Calculated properties

1. BiAu3Te4 (space group C2/m): DFT (PBEsol) mean atomic volume 26.2 Å³ per atom
2. MoNbTe4 (space group P-3m1), (0001) plane strained biaxially by +2%: r2SCAN+rVV10 strain perpendicular to the (0001) plane -1.458 %
3. Ga3Al5N8 (space group Pm), Pm order with 58% unlike pairs: SevenNet-0+D3(BJ) (machine-learned potential) ΔE_f -1.20 eV/atom
4. CuY3Se6 (space group P-1), +1% axial strain in the [001] direction: DFT (r2SCAN) lattice parameter along the a axis 4.267 Å, unit cell dimension b 6.948 Å, unit-cell parameter c 8.849 Å, density 5.259 g/cc, average nearest-neighbour interatomic distance 2.623 Å, shortest Y–neighbor distance in the first coordination shell 2.842 Å
5. Pb2SSe, nanosheet, in-plane ε_xx = ε_yy = -0.8%: DFT (PBEsol) strain energy per atom 1.579 meV per atom, avg. in-plane σ_2D (tension > 0) -0.673 N/m
6. MnLaSb2 (space group P4/nmm): PBEsol+SOC DOS within ~0.2 eV of E_F 0.972 states/eV per atom, maximum local spin moment 3.286 μ_B, maximum absolute site-resolved orbital moment m_orb 0.060 μ_B
7. TaRh3B (space group Pm-3m): PET-MAD-S 1.6 (machine-learned potential) incompressibility 216 GPa
8. Ca2LaNbO6 (space group C2/m): hybrid DFT (HSE06) average distance from the Ca site to its 5 nearest neighbors 2.390 Å
9. Co4Ga3Ge (space group P4/mmm), at 10 GPa: DFT (PBEsol) total magnetic moment per atom 0.17 μB per atom
10. PtRh6Mg (space group C2/m): PET-OMat-S (machine-learned potential) mean atomic volume 14.5 Å³ per atom
11. CaPd4O8 (space group R-3m), +3% biaxial strain in the (0001) plane: DFT (r2SCAN) average in-plane stress (tensile positive) 6.774 GPa
12. C14H8S2 (space group P2_1/c), at a pressure of 2 GPa: optB88-vdW hole conductivity effective mass (directional harmonic mean) 2.076 m_e
13. LuMg6Ca (space group P-6m2): hybrid DFT (HSE06) DOS within ~0.2 eV of E_F 0.623 states/eV per atom
14. Cu4Si (space group I4/m): PET-OMat-S (machine-learned potential) ΔE_f -0.05 eV/atom
15. LiI (space group P6_3/mmc): RS-DDH theoretical band-gap energy 5.95 eV; vs experiment: LiI (Fm-3m): band gap 6.4 eV
16. CoCaO2 (space group P4/mmm), at a pressure of 4 GPa: rigid-ion Morse (force field) (remark: doubtful: it relaxed to a cell whose proportions differ from the given one's by over 8%) mean atomic volume 11.8 Å³ per atom
17. CsCl-type PuSe: BLYP DOS within ~0.2 eV of E_F 1.454 states/eV per atom, average band velocity magnitude at E_F 1.291 10⁵ m/s, spin polarization near E_F 93.19 %, isotropic shear modulus μ (Hill approximation) 24.46 GPa, E_VRH 64.29 GPa, single-crystal elastic constant C11 103.7 GPa
18. Mo2ZrSiC4 (space group P3m1): DFT (PBEsol) mean atomic volume 12.7 Å³ per atom
19. Co4RuZr (space group F-43m): BEEF-vdW (remark: doubtful: it includes the strain energy of another functional's geometry) ΔE_f -0.14 eV/atom
20. Au6Ge5 (space group C2/m): HSEsol theoretical band-gap energy 0.00 eV
21. Au4Li3 (space group Immm): SevenNet-l3i5 (machine-learned potential) isotropic shear modulus μ (Hill approximation) 22.33 GPa, E_VRH 59.96 GPa, Poisson's ratio from the Hill-averaged bulk and shear moduli 0.342, longitudinal wave velocity of the polycrystalline aggregate 2.807 km s⁻¹, v_t (polycrystal) 1.375 km s⁻¹, elastic-constant Debye temperature T_D 181.5 K
22. Sc3C2 (space group R-3m), at 5 GPa: DFT (PBEsol) mean atomic volume 15.2 Å³ per atom
23. Sn2HfS5Se (space group Cm): r2SCAN+rVV10 ΔE_f -0.93 eV/atom
24. NiFe3O6 (space group Cmmm), -4.5% uniaxial strain along [001]: PBEsol+SOC DOS within ~0.2 eV of E_F 0.763 states/eV per atom, maximum local spin moment 2.997 μ_B, maximum absolute site-resolved orbital moment m_orb 0.077 μ_B
25. Ag4Lu (space group I4/m): hybrid DFT (HSE06) mean atomic volume 19.1 Å³ per atom; vs experiment: volume 18.50 Å³/atom (diffraction)
26. CdCo3V4O12 (space group Im-3): DFT (PBEsol) maximum local spin moment 1.329 μ_B
27. AsP3 (space group R3m), (0001) biaxial strain, ε_∥ = -2.25%, ε_⊥ = 0: HSE06+D3(BJ) DOS within ~0.2 eV of E_F 0.150 states/eV per atom, average band velocity magnitude at E_F 7.216 10⁵ m/s
28. Mg2Cd2SSe3 (space group P3m1): WC mean atomic volume 26.2 Å³ per atom
29. Mg2K3F7 (space group I4/mmm), (001) plane strained biaxially by -2%: PET-OMAD-S (machine-learned potential) strain energy per atom 4.632 meV per atom, average in-plane stress (tensile positive) -2.791 GPa
30. Na4Y2ScInS8 (space group C2/m), +1% biaxial strain in the (100) plane: Hartree-Fock optical transition energy (median) 13.75 eV
31. Sn2SeSO10 (space group C2): DD-r2SCANH theoretical direct band gap 6.021 eV
32. Se3Te2 (space group Cc), (001) plane strained biaxially by +2.4%: rev-vdW-DF2 lattice parameter along the a axis 8.954 Å, unit cell dimension b 14.04 Å, unit-cell parameter c 6.563 Å, density 4.536 g/cc, average nearest-neighbour interatomic distance 2.519 Å, shortest Se–neighbor distance in the first coordination shell 2.450 Å